DFT results

Task: estimate the DFT-PBEsol result for ordered NiGe₀.₅Si₀.₅ (Pmc2₁, No. 26).
Answer: DOS within ~0.2 eV of EF 0.306 states/eV per atom

Q: What does GW (G₀W₀@PBE) give for half-Heusler titanium cobalt antimonide (external pressure of 4 GPa)?
A: The computed band gap Eg is 1.4 eV.

Task: estimate the PET-OMAD-S (machine-learned potential) result for W₂NbGe₃Si₃ (I4mm, No. 107) ((100) biaxial strain, ε = +1%).
Answer: cell volume per atom 15 Å³/atom

Task: estimate the DFT-r2SCAN result for zirconium nitride (P6₃/mmc, No. 194) ([112̄0], [0001] shear strain component = +2.25%) (remark: doubtful).
Answer: average electron speed at the Fermi level 4.703 10⁵ m/s

Q: What does SevenNet-l3i5 (machine-learned potential) give for ordered Hf₀.₇₅Ti₀.₂₅S₂ (I4̄2m, No. 121)?
A: The formation energy from the elements is -1.3 eV atom⁻¹.

Task: estimate the DFT-r2SCAN result for Cd₃S₂Se (Cm, No. 8).
Answer: cell volume per atom 27 Å³/atom

Task: estimate the RPBE+D3 result for bismuth telluride (R3̄m, No. 166) ((0001) biaxial strain, ε = -1%).
Answer: computed band gap Eg 0.4 eV
As measured, unstrained Bi2Te3 (rhombohedral, R-3m) has a band gap of 0.14 eV.

Task: estimate the vdW-DF-cx result for Zn₄MgS₃Se₂ (R3m, No. 160) ((0001) biaxial strain, ε = -1.6%).
Answer: computed minimum vertical band gap 1.740 eV

Task: estimate the DFT-PBEsol result for VNbLi₈K₂O₁₀ (P1, No. 1).
Answer: cell volume per atom 11 Å³/atom

Q: What does PET-OMat-S (machine-learned potential) give for A-type Y2O3 (P-3m1) (+0.5% biaxial strain in the (0001) plane)?
A: The cell volume per atom is 14 Å³/atom.
In experiments on unstrained Y2O3 (Ia-3), the volume is 15.07 Å³/atom (298 K, diffraction).

Q: What does DFT-PBEsol give for ordered Ge₀.₇₅Si₀.₂₅ (P6̄m2, No. 187) (uniaxial strain ε = +1% along [0001])?
A: The lattice constant a is 3.961 Å, the c-axis lattice parameter is 13.14 Å, the ρ_calc is 4.576 g/cc, the mean distance to the closest neighbouring atom is 2.423 Å, the shortest Si–X distance (X in the first shell) is 2.385 Å and the distance from Si to its farthest first-shell neighbor is 2.425 Å.

Task: estimate the DFT-r2SCAN result for CdZnSSe (Pm, No. 6) (uniaxial strain ε = +1% along [010]).
Answer: directionally averaged hole effective mass (harmonic mean) 0.340 m_e, strain-induced change in total energy 0.439 meV per atom and longitudinal stress in uniaxial tension (+) or compression (−) 0.662 GPa